DFT (LDA) gives rhombohedral Al4HfZrC5 [#160] (at 3 GPa) an average DOS within approximately ±0.4 eV of the Fermi level of 0.158 states/eV per atom.

HSE06@PBE predicts that ZrPtS4 [C2/m] has a computed band gap Eg of 1.08 eV.

DFT (r2SCAN) gives rock-salt zinc monosulfide (remark: doubtful: it includes the strain energy of another functional's geometry) an energy difference ΔE with respect to the P3m1 phase of 293.3 meV/atom.

MACE-MPA-0 (machine-learned potential) predicts that cubic ordered Mg0.5Cd0.5Al2O4 [#216] has an average volume per atom of 10.3 Å3/atom.

MACE-MPA-0 (machine-learned potential) gives CsMoIn2F6 [Fm-3m] a wavenumber of the lowest-lying optical phonon at the Brillouin zone centre (negative if imaginary) of -115.4 cm⁻¹.

DFT-PBEsol gives cubic nickel rhodite [#227] (remark: not the ground state) an average volume per atom of 10.7 Å3/atom.

r2SCAN+rVV10 predicts that hexagonal ZrMoN2 [#187] (+0.75% biaxial strain in the (0001) plane) has an average DOS within approximately ±0.2 eV of the Fermi level of 0.222 states/eV per atom.

DFT-PBE gives tetragonal zirconium trialuminide (remark: doubtful: it includes the strain energy of another functional's geometry) a ΔEf of -0.49 eV atom⁻¹. In the lab, it shows a formation enthalpy of -0.5079 eV/atom (Knudsen effusion).